monoclinic As2 Ga1 In5 Sb4 (C2, #5), +4.5% biaxial strain in the (001) plane / SOGGA / atomic volume 32.4 Å^3/atom
LaY3Sb2Se2 (Pm) / PBEsol / atomic volume 26.9 Å^3/atom
orthorhombic Pb4 S3 Se2 Sn1 (Imm2, #44) / PET-OMAD-S (machine-learned potential) / atomic volume 26.4 Å^3/atom
cubic Sc1 Zn5 (F-43m, #216) / HSE06 / atomic volume 16.3 Å^3/atom
tetragonal Cl4 Cs2 I2 Te1 (I4/mmm, #139), at 3 GPa / r2SCAN / atomic volume 32.4 Å^3/atom
trigonal Cd1 I6 Sr2 (P-31m, #162), at 1.5 GPa / rVV10 / atomic volume 39.3 Å^3/atom
monoclinic Cd3 N2 (C2/m, #12) / HSE06 / atomic volume 15.1 Å^3/atom
trigonal Ir2 Ni1 (P-3m1, #164) / r2SCAN / atomic volume 13.2 Å^3/atom
tetragonal Br1 Cl3 Cs1 Mg1 Rb1 (I4mm, #107) / vdW-DF2 / atomic volume 32.9 Å^3/atom
rhombohedral F6 Pd1 Pt1 (R-3, #148) / PET-MAD-S 1.6 (machine-learned potential) / atomic volume 13.6 Å^3/atom; vs expt.: volume = 13.11 Å³/atom (diffraction)
rhombohedral Au2 Pd2 Sb1 Sn1 (R3m, #160) / r2SCAN+SOC / atomic volume 20.9 Å^3/atom
MgZnO2 (Pmmn), +3% biaxial strain in the (100) plane / r2SCAN / atomic volume 9.9 Å^3/atom
α-TiAu / r2SCAN / atomic volume 16.8 Å^3/atom; vs expt.: TiAu (Pm-3m): volume = 17.23 Å³/atom (diffraction)
cubic Co1 Pt3 Si8 (Pm-3m, #221) / r2SCAN+rVV10 / atomic volume 14.9 Å^3/atom
WC-type ZrTe / vdW-DF-C09 / atomic volume 23.9 Å^3/atom; vs expt.: volume = 23.63 Å³/atom (diffraction)
monoclinic Cd1 K2 S1 Te2 Zn1 (Cm, #8) / PET-OMat-S (machine-learned potential) / atomic volume 33.0 Å^3/atom
hexagonal As1 Na3 Sb2 Sr3 (P-62m, #189), at 6 GPa / r2SCAN+SOC / atomic volume 26.5 Å^3/atom
rhombohedral Hg4 Pb1 S4 Se1 (R3m, #160) / PET-OMAD-S (machine-learned potential) / atomic volume 27.5 Å^3/atom
YCu (P63/mmc) / LDA / atomic volume 20.7 Å^3/atom
Ba2Cu2SSe2 (C2/m) / PET-OMAD-S (machine-learned potential) / atomic volume 23.6 Å^3/atom
hexagonal ordered Ti3In0.5Ga0.5 (P-6m2, #187) / r2SCAN / atomic volume 17.1 Å^3/atom
InAlB2Sb2P2 (Pmm2) / r2SCAN+SOC / atomic volume 20.0 Å^3/atom
triclinic Nb1 Se10 V3 (P1, #1) / PBEsol / atomic volume 20.3 Å^3/atom
triclinic Pd1 Pt2 S4 Se1 Te1 (P1, #1) / optB88-vdW / atomic volume 20.5 Å^3/atom
cubic Ga2 Li1 Ru1 (Fm-3m, #225) / PBEsol / atomic volume 13.4 Å^3/atom; vs expt.: volume = 14.03 Å³/atom (diffraction)
K2SCl4 (I4/mmm) / vdW-DF2 / atomic volume 30.0 Å^3/atom
tetragonal Cu1 F1 Sr1 Te1 (P4/nmm, #129), +1.2% uniaxial strain along [100] / r2SCAN / atomic volume 20.8 Å^3/atom
triclinic Br4 I2 In1 Rb2 Sc1 (P-1, #2) / r2SCAN / atomic volume 39.5 Å^3/atom
gamma'-MoC / HISS / atomic volume 10.1 Å^3/atom
monoclinic Al4 O2 Se3 (C2/m, #12) / PBEsol / atomic volume 16.1 Å^3/atom
cubic Mg1 O6 Ra2 Se1 (Fm-3m, #225) / HSE06 / atomic volume 13.3 Å^3/atom
tetragonal Au2 Rh1 Sc1 (P4/mmm, #123) / AM05 / atomic volume 16.2 Å^3/atom